When cubic plumbous fluoride(111) (10.4 Å thick film) is calculated with rSCAN, the IP is 7.06 eV.
We ran rev-vdW-DF2 on orthorhombic WMoSi$_4$(110) [No. 67] (7.8 Å thick film) and found that its electronic density of states near the Fermi level (within about 0.2 eV) is 0.453 states/eV per atom.
We ran PW91 on rhombohedral InGaNAs(11$\bar{2}$0) [No. 160] (7.4 Å thick film) (remark: doubtful: the cell's symmetry or starting geometry may have kept it from a lower structure) and found that its EA is 4.44 eV.
When a 2D sheet of triclinic As$_2$S$_3$ (arsenious sulfide) [No. 2] (layer count 1) is calculated with PET-MAD-S 1.6+D3(BJ) (machine-learned potential), the cleaving energy is 0.29 J m-2.
Experiment gives Cs2SnI6 (Fm-3m) an ionisation energy of 5.94 eV (powder, 300 K, UPS). When the (111) surface of Cs2SnI6 [Fm-3m] (20.9 Å film) is calculated with revPBE+D3(BJ), the IP is 5.41 eV.
We ran DFT-PBEsol on trigonal CdZn$_2$S$_2$Se(11$\bar{2}$0) [No. 156] (3.9 Å thick film) and found that its theoretical minimum direct energy gap is 2.423 eV.
When indium on the aluminum site (In$_{Al}$) (site 7 of 8) in tetragonal ScHf$_3$Al$_{12}$ [No. 99] (substitution level 1/24) is calculated with PET-MAD-S 1.6 (machine-learned potential), the substitution energy E$_{sub}$ is 0.37 eV.
When orthorhombic NbW$_2$(010) [No. 69] (11.4 Å thick film) is calculated with DFT-PBE, the ⟨d$_{NN}$⟩ is 2.740 Å, the extent of the slab's atomic coordinates along the surface normal is 9.177 Å and the closest atom–atom distance is 2.705 Å.
We ran DFT (LDA) on monoclinic CaSnGeO$_5$ [No. 15] and found that its theoretical bandgap energy is 2.93 eV.
We ran PBEsol+SOC on a slab model of the (001) surface of WMo (~13 Å slab cut parallel to the {110} planes of the cubic parent structure) (remark: doubtful: the average over energy may be far from the value at the Fermi level itself, and can even change the other way) and found that its electronic density of states near the Fermi level (within about 0.2 eV) is 0.683 states/eV per atom.
When rhombohedral PbSnTe$_3$ [No. 160] is calculated with DFT-PBE, the volume is 33.5 A^3/atom.
We ran DFT-PBE on the (110) surface of Ti2PdZn [P4mm] (9.0 Å film) and found that its ⟨d$_{NN}$⟩ is 2.636 Å, its extent of the slab's atomic coordinates along the surface normal is 7.349 Å and its closest atom–atom distance is 2.532 Å.